TiSi2C3 (space group P3m1), +1.5% biaxial strain in the (0001) plane, other dimensions held by hybrid DFT (HSE06) → calculated band gap 2.13 eV
VNbCN (space group Pmm2) by DFT-PBEsol → calculated band gap 0.00 eV
zinc-blende BP by HSE06@PBE → calculated band gap 1.97 eV; vs observed: band gap = 2.1 eV (zincblende, 300 K)
beta-cristobalite SiO2 (space group I-42d) by HSE06@PBE → calculated band gap 7.69 eV; vs observed: SiO2 (phase not stated): band gap = 9.0 eV (indirect)
wurtzite Si0.5Ge0.5 (space group P6_3mc), +1.2% biaxial strain in the (0001) plane by GW (G₀W₀@PBE) → calculated band gap 0.69 eV; vs observed: Si0.5Ge0.5 (alloy, amorphous): optical gap = 1.45 eV (film, hydrogenated a-Si,Ge:H, about 50 at.% Ge, glow discharge, Tauc plot)
CdCl2 (space group R-3m), +2.4% uniaxial strain along [11-20] by PBEsol+D3(BJ) → calculated band gap 3.21 eV; vs observed: unstrained CdCl2 (R-3m): band gap = 6.4 eV (single crystal, near-normal-incidence reflectance)
zinc-blende BeS (space group F-43m) by GW (G₀W₀@PBE) → calculated band gap 4.31 eV; vs observed: band gap = 5.5 eV
ZnTe (space group F-43m), +3% uniaxial strain along [111], other dimensions held by DFT-PBEsol → calculated band gap 1.05 eV; vs observed: unstrained ZnTe (F-43m): band gap = 2.26 eV (bulk)
ordered Mg0.5Zn0.5Se (space group R-3m) by DFT-PBE → calculated band gap 0.31 eV
zinc-blende AlAs by HSE06@PBE → calculated band gap 2.10 eV; vs observed: band gap = 2.2 eV (zinc blende, 300 K)
MgGeP2 (space group R-3m) by DFT-PBEsol → calculated band gap 0.00 eV; vs observed: MgGeP2 (sphalerite, F-43m): band gap = 2.0 eV
D019 Ti3Ga (space group P63/mmc) by hybrid DFT (HSE06) → calculated band gap 0.00 eV